DFT results

Within LDA, RbKCdTe in F4̄3m is found to have a mh* (harmonic average over directions) of 0.375 m0, a G_Hill of 10.28 GPa, a polycrystalline Young's modulus (Hill) of 26.17 GPa, a c11 of 27.10 GPa and a c12 of 15.25 GPa.

MgIn₂Se₂S₂ in C2 was studied in MACE-MPA-0+D3(BJ) (machine-learned potential), where its G_Hill equals 17.52 GPa, its polycrystalline Young's modulus (Hill) equals 45.43 GPa, its νH equals 0.297, its vL (polycrystal) equals 3.768 km s⁻¹, its transverse acoustic velocity vT in polycrystalline form equals 2.025 km s⁻¹ and its elastic-constant Debye temperature TD equals 226.0 K.

Mg4La2AuAg in Pm was studied in MS-PBEl (remark: doubtful: it includes the strain energy of another functional's geometry), where its total energy with respect to the Amm2 configuration with 67% unlike-atom pairs equals -1.261 meV per atom.

Within r²SCAN, MgHg₅S₆ in R32 is found to have a mass per unit volume of 6.644 g/cm³, an average nearest-neighbor distance of 2.497 Å, a length of lattice vector a of 7.446 Å, a c lattice constant of 19.05 Å and a mean first-shell distance ⟨R⟩ for the S site of 2.562 Å.

In₂GaBP₄ in I4̄2m was studied in PET-OMAD-S (machine-learned potential), where its G_Hill equals 41.96 GPa, its polycrystalline Young's modulus (Hill) equals 107.8 GPa, its c11 equals 117.3 GPa, its c12 equals 64.89 GPa, its c13 equals 63.03 GPa and its c33 equals 132.7 GPa.

Within GGA-PBEsol, Sc₃MoN₄ in P2/c is found to have a DOS within ~0.4 eV of EF of 0.209 states/eV per atom.

Within LDA (VWN), ZrTi₂MoZn₂ in Cmmm is found to have a DOS within ~0.2 eV of EF of 0.896 states/eV per atom.

Within HSE12s, Fe3MnPtNi7 in Pmmm (remark: doubtful: the cell isn't fully relaxed) is found to have a mean atomic volume of 13.2 Å³/atom.

C₆H₁₈N₈O₆S₂ in P1̄ ((001)-plane biaxial strain: -1.2%) was studied in rVV10, where its electron band mass equals 2.28 m0.

BaSrTe2O8 in P-3m1 was studied in LDA, where its enthalpy of formation equals -1.93 eV atom⁻¹.

Within vdW-DF, ordered Ti₀.₅Zr₀.₅Se₁.₇₅Te₀.₂₅ in Pm is found to have a DOS within ~0.4 eV of EF of 0.294 states/eV per atom.

Within GGA-PBEsol, YbMn₂Ge₂ in I4/mmm (remark: not the ground state) is found to have a length of lattice vector a of 3.883 Å, a c lattice constant of 10.69 Å, a mass per unit volume of 8.825 g/cm³ and an average nearest-neighbor distance of 2.514 Å. When YbMn2Ge2 (I4/mmm) is measured, a = 4.043, c = 10.941 Å (diffraction).

Within GGA-PBEsol, SnSeO₅ in C2/c (at 3 gigapascals) is found to have a strong-absorption onset (α = 10 μm⁻¹) of 3.427 eV, a reflectance at 589 nm of 13.49 %, a 589 nm refractive index of 2.161, an extinction coefficient κ (λ = 589 nm) of 0.003, a 193 nm refractive index of 1.978 and an extinction coefficient κ (λ = 193 nm) of 0.660.

ZnTe (zinc telluride) in P6₄22 was studied in bond-order (force field) (remark: doubtful: it relaxed to a cell whose proportions differ from the given one's by over 8%), where its mean atomic volume equals 24.6 Å³/atom. As measured, ZnTe (F-43m) has a volume of 28.22 Å³/atom (diffraction).

NiCu2Al3 in P4/mmm was studied in SevenNet-0 (machine-learned potential) (remark: doubtful: it relaxed to a cell whose proportions differ from the given one's by over 8%), where its bulk modulus equals 125 GPa.

CsNa₂As in Pmmn was studied in PBEsol+D3, where its theoretical Eg equals 0.21 eV.

NiAuSn₆ in R3̄ was studied in HISS, where its theoretical Eg equals 0.00 eV.

ZrTaC₂ in P3̄m1 was studied in HSEsol, where its c33 equals 570.3 GPa, its c44 equals 249.1 GPa, its νH equals 0.201, its vL (polycrystal) equals 7.578 km s⁻¹, its transverse acoustic velocity vT in polycrystalline form equals 4.635 km s⁻¹ and its elastic-constant Debye temperature TD equals 671.1 K.

Within GGA-PBEsol, MnCoGe in P6₃/mmc is found to have a DOS within ~0.2 eV of EF of 0.758 states/eV per atom, a degree of spin polarisation around EF of -7.35 % and a maximum atom-resolved spin moment of 2.385 Bohr magnetons. Experiment gives it an ordered moment of 2.4 μB (hexagonal Ni2In-type, for Mn, NMR).

Within rigid-ion Morse (force field), BaSnO3 in R-3 is found to have a mean atomic volume of 16.2 Å³/atom. In experiments on BaSnO3 (Pm-3m), the volume is 13.87 Å³/atom (diffraction).

Within LDA, TiPtGe in P2₁/m is found to have a DOS within ~0.2 eV of EF of 0.719 states/eV per atom.

Within r²SCAN, Sc₄ZrS in C2/c (at 0.5 gigapascals) is found to have a DOS within ~0.4 eV of EF of 0.953 states/eV per atom.

Within GW (G0W0 from PBEsol), CsAgS₃ in C2/c ((001) biaxial strain, ε∥ = +2%, ε⊥ = 0) is found to have a theoretical smallest direct gap of 3.051 eV.

Within GGA-PBEsol, ordered CaSn₀.₅Si₀.₅P₂ in I4̄ (cell parameters taken from Cd₂SnSiP₄) (remark: doubtful) is found to have an electron band mass of 0.65 m0.

Within HSE, Ga₂Al₅As₄Sb₃ in R3m (remark: doubtful: it includes the strain energy of another functional's geometry) is found to have an enthalpy of formation of -0.42 eV atom⁻¹.

FeAlSn in I4mm was studied in WC, where its mean atomic volume equals 15.3 Å³/atom.

CsRbPtH₄ in I4̄m2 was studied in GGA-PBEsol, where its enthalpy of formation equals -0.41 eV atom⁻¹.

TiNbCo₅Pt in Pmm2 was studied in r²SCAN, where its enthalpy of formation equals -0.20 eV atom⁻¹.

V₄Zr in I4/m was studied in PET-OMat-S (machine-learned potential), where its c44 equals 11.44 GPa, its νH equals 0.438, its vL (polycrystal) equals 4.914 km s⁻¹, its transverse acoustic velocity vT in polycrystalline form equals 1.631 km s⁻¹ and its elastic-constant Debye temperature TD equals 222.1 K.

AgInSe₂ (silver indium selenide) in P1 was studied in MACE-MPA-0 (machine-learned potential), where its mean atomic volume equals 29.2 Å³/atom. Experiment gives AgInSe2 (I-42d) a volume of 27.00 Å³/atom (diffraction).

Within r²SCAN, TaIr₃Al₂ in P4/mmm (at 10 gigapascals) is found to have a DOS within ~0.2 eV of EF of 0.245 states/eV per atom.

Within LDA, C₂₆H₁₀F₄S₄ in P2₁/c (at 0.5 gigapascals) (remark: doubtful) is found to have a mh* (harmonic average over directions) of 4.591 m0.